Calculated properties

According to PBEsol, SrZnAl2O5 [C2] has a mean atomic volume of 12.1 A^3/atom.
According to vdW-DF-cx, Ba2CuO2F [R-3m, #166] (remark: without LO-TO splitting) has a maximum zone-center phonon frequency (no LO-TO splitting) of 621 1/cm.
According to r2SCAN, Cd3ZnTe4 [Amm2, #38] (+3% uniaxial strain along [100], other dimensions held) has a total energy per atom referenced to zero strain of 5.966 meV/atom and a σ_uniaxial (tensile > 0) of 1.859 GPa.
According to PET-OMat-S (machine-learned potential), Mg2In3 [R-3m] has a formation energy of -0.07 eV per atom.
At the LDA level, WCo2Ni [P4/mmm, #123] shows a computed E_gap of 0.00 eV.
According to LDA, PbO2 [I41/amd, #141] (-3% biaxial strain in the (100) plane) has a total energy per atom referenced to zero strain of 20.59 meV/atom and a mean biaxial stress (tension positive) of -7.742 GPa.
At the PET-OMAD-S (machine-learned potential) level, hexagonal close-packed Rh shows an incompressibility of 300 GPa. Measurements on Rh (Fm-3m) find a bulk modulus of 270.4 GPa (300 K).
According to PBEsol+DMFT, MgV2Br6 [C2/m, #12] (remark: not the ground state) has a maximum dynamically screened moment of a d shell in the paramagnetic state of 2.991 μ_B and a max. instantaneous d moment of 3.075 μ_B.
At the BLYP level, Co2HfGa [P4/mmm, #123] shows a D(E) averaged from about 0.2 eV below to about 0.2 eV above E_F of 0.732 states/eV per atom and an average Fermi velocity of 2.774 10⁵ m/s.
According to HSE06, MgS [P42/mnm, #136] (+2% biaxial strain in the (110) plane, other dimensions held) has a computed minimum direct band gap of 4.243 eV.
According to PBEsol, Ca2Rh3As [R-3m, #166] (+1% biaxial strain in the (0001) plane) has a computed E_gap of 0.00 eV.
At the PBEsol level, AlB2N2P [I-4m2, #119] (+1.5% uniaxial strain along [110]) shows a total energy per atom referenced to zero strain of 1.907 meV/atom and a σ_uniaxial (tensile > 0) of 4.532 GPa.
According to LDA, Pb2Ti3O8 [C2/m, #12] has an electron effective mass of 1.15 m_0.
At the PET-OMAD-S (machine-learned potential) level, TaPdSi [Pnma, #62] shows a formation energy of -0.69 eV per atom.
According to PBEsol+D3(BJ), LiAgCl2 [I-42d, #122] has a computed E_gap of 2.42 eV.
At the rev-vdW-DF2 level, 1T-PtTe2 (-2.4% biaxial strain in the (0001) plane) shows a mean atomic volume of 26.0 A^3/atom. When unstrained PtTe2 (P-3m1) is measured, the volume is 24.43 Å³/atom (diffraction).